1. CsTiICl$_2$ (space group P4/mmm), [100] axis strained uniaxially by -2.25%: LDA (VWN) near-Fermi-level density of states (DOS, window half-width ≈ 0.2 eV) 0.815 states/eV per atom, near-E$_F$ spin polarization 98.78 %, maximum local spin moment 1.521 Bohr magnetons
2. Hg2BiI (space group R3m): PW91 (remark: doubtful: it includes the strain energy of another functional's geometry) ΔH$_f$ -0.13 eV per atom
3. SnSi4Ge5 (space group I-4m2), -3.6% biaxial strain in the (001) plane: PBE (remark: doubtful: the gap is so narrow that the bands may be crossed or inverted) calculated VBM–CBM gap 0.05 eV
4. WSiC2 (space group P3m1), +1% biaxial strain in the (0001) plane, other dimensions held: PBEsol avg. NN distance r$_{NN}$ 1.946 angstrom, smallest first-neighbour distance of tungsten 2.008 angstrom, distance from tungsten to the furthest atom in its first coordination sphere 2.108 angstrom
5. Nb$_2$S$_5$ (space group Pmmn): LDA near-Fermi-level density of states (DOS, window half-width ≈ 0.4 eV) 0.253 states/eV per atom
6. NaLi$_2$CuO$_2$ (space group I4mm), biaxially strained by +3% in the (001) plane: HSE06 calculated VBM–CBM gap 3.99 eV
7. Pb2HgF6 (space group I4/mmm): SevenNet-0 (machine-learned potential) min. optical phonon freq. at Γ (imag. as negative) -100.9 1/cm
8. IrAl (space group Pm$\bar{3}$m), at the lattice parameters of CoAl: PBE bulk modulus 470 GPa
9. Co$_2$PCl (space group P3m1): PBE net magnetization 0.49 Bohr magnetons per atom
10. ordered In$_{0.25}$Ga$_{0.25}$Al$_{0.5}$N (space group P$\bar{4}$2m): PBE calculated minimum direct band gap 1.745 eV
11. alpha-PbO2-type SnO2 (space group Pbcn), -1% biaxial strain in the (010) plane: PBEsol mean atomic volume 11.8 Å³ per atom [measured: unstrained SnO2 (P42/mnm): volume 11.91 Å³/atom (diffraction)]
12. ordered LiTa$_{0.5}$Nb$_{0.5}$O$_3$ (space group C2), [001] axis strained uniaxially by +2%: PBEsol direction-averaged hole mass m$_h$ (harmonic mean) 1.530 m₀, energy relative to the unstrained structure 1.072 meV/atom, uniaxial tensile stress (negative in compression) 1.912 GPa
13. Rb$_{12}$IClBr$_{10}$ (space group C2/m), at a pressure of 4.5 GPa: r2SCAN mean atomic volume 29.9 Å³ per atom
14. TiSiO$_4$ (space group Cmmm): PET-OMat-S (machine-learned potential) min. optical phonon freq. at Γ (imag. as negative) 90.93 1/cm
15. Cd$_2$HgSSe$_2$ (space group I$\bar{4}$m2): LDA (remark: doubtful: it includes the strain energy of another functional's geometry) ΔH$_f$ -0.44 eV per atom
16. CaCdAsI (space group Pmm2), at the lattice parameters of CaMgAsI: TASK (remark: doubtful) direction-averaged hole mass m$_h$ (harmonic mean) 1.823 m₀
17. ordered Cd$_{0.25}$Zn$_{0.75}$Te (space group P3m1), biaxially strained by +2.4% in the (0001) plane: r2SCAN calculated minimum direct band gap 1.446 eV
18. Zr$_5$Al$_2$C$_3$ (space group R$\bar{3}$m): PBEsol near-Fermi-level density of states (DOS, window half-width ≈ 0.2 eV) 0.288 states/eV per atom, isotropic shear modulus μ (Hill approximation) 105.0 GPa, Young's modulus (Voigt–Reuss–Hill average) 253.2 GPa, c$_{11}$ 302.4 GPa, c$_{12}$ 75.24 GPa, c$_{13}$ 72.88 GPa
19. Ga$_2$MnSi (space group Fm$\bar{3}$m), at the lattice parameters of Ni$_2$MnSi: PBEsol avg. NN distance r$_{NN}$ 2.433 angstrom, average Ga-site bond length (8 nearest neighbors) 2.433 angstrom
20. ScTaO$_4$ (space group I$\bar{4}$m2), at the lattice parameters of YTaO$_4$: PBE avg. NN distance r$_{NN}$ 2.056 angstrom, average Sc-site bond length (4 nearest neighbors) 2.142 angstrom
21. NiSi (space group Pmmn), +2.4% uniaxial strain along [010]: PBEsol distance from silicon to the furthest atom in its first coordination sphere 2.373 angstrom, average Poisson strain -1.123 %
22. TaSi$_4$C$_3$Ge$_2$ (space group P3m1), at a pressure of 1 GPa: rVV10 a 3.053 angstrom, unit cell dimension c 18.02 angstrom, density ρ 5.416 g/cm^3, avg. NN distance r$_{NN}$ 2.097 angstrom, smallest first-neighbour distance of tantalum 2.123 angstrom, distance from tantalum to the furthest atom in its first coordination sphere 2.123 angstrom
23. TiTaAl$_6$ (space group Cmmm): EAM (force field) bulk modulus 96 GPa
24. alpha-LiAlO$_2$, +2.4% (0001) biaxial strain, out-of-plane dimension fixed: PBE (remark: without LO-TO splitting) highest Γ-point phonon frequency 675 1/cm